DFT results

rhombohedral NbO₆PbSc₂ (R32) by MS2 (remark: doubtful: it includes the strain energy of another functional's geometry) => formation enthalpy -2.6 eV atom⁻¹
monoclinic Ge₃O₈Ti (C2/m), under biaxial strain of +1% in the (010) plane by DFT (r2SCAN) => cell volume per atom 10 A^3/atom
rhombohedral CHf₅N₄ (R3̄m), +1.5% uniaxial deformation along [11̄00] by DFT (PBE) => near-Fermi-level density of states (DOS, window half-width ≈ 0.2 eV) 0.299 states/eV per atom, strain energy 2.873 meV atom⁻¹, uniaxial stress σ (positive in tension) 5.288 GPa
hexagonal titania (TiO₂) (P6₄22), under biaxial strain of -1% in the (0001) plane by SevenNet-0 (machine-learned potential) => cell volume per atom 20 A^3/atom; vs experiment: unstrained TiO2 (P42/mnm): volume 10.41 Å³/atom (diffraction)
rhombohedral ordered K₀.₅Li₀.₅TaO₃ (R3), under biaxial strain of -1.5% in the (0001) plane by DFT (PBEsol) (remark: without LO-TO splitting) => maximum zone-center phonon frequency (no LO-TO splitting) 941 cm⁻¹
cubic potassium antimonide (Fm3̄m), in the unit cell of K₃Bi by PET-MAD-S 1.6 (machine-learned potential) => softest optical mode frequency at q = 0 (negative if unstable) 50.98 cm⁻¹
hexagonal BiGaMn₆ (P6̄m2) by DFT (PBE) => magnetic moment per atom 1.4 μB per atom
Nb7MoN8 (Pmm2), +0.8% biaxial strain in the (010) plane by DFT (PBE) => a-axis lattice constant 2.995 Å, b lattice parameter 11.08 Å, c lattice constant 5.186 Å, density ρ 8.280 g/cm³, nearest-neighbor distance averaged over all atoms 2.207 Å, smallest first-neighbour distance of nitrogen 2.190 Å
trigonal BiMg₃Sb (P3m1), under biaxial strain of -1.6% in the (0001) plane by DFT (PBE) => cell volume per atom 27 A^3/atom
zinc(II) selenide (ZnSe), in the unit cell of ZnS by DFT (PBEsol) => nearest-neighbor distance averaged over all atoms 2.320 Å, mean bond length between the Se site and its 4 nearest neighbours 2.320 Å
tetragonal CoMnO₆Sr₂ (P4/mmm), under +5.4% shear between [100] and [001] by DFT (PBE) => near-Fermi-level density of states (DOS, window half-width ≈ 0.2 eV) 0.607 states/eV per atom, spin polarisation in the vicinity of the Fermi level 2.55 %, largest single-site spin moment (m_max) 2.545 Bohr magnetons, strain energy 10.26 meV atom⁻¹, τ_shear 5.372 GPa
Ge2Sb2S5 (Cm) by DFT (r2SCAN) => mean first-shell distance at the S site 2.778 Å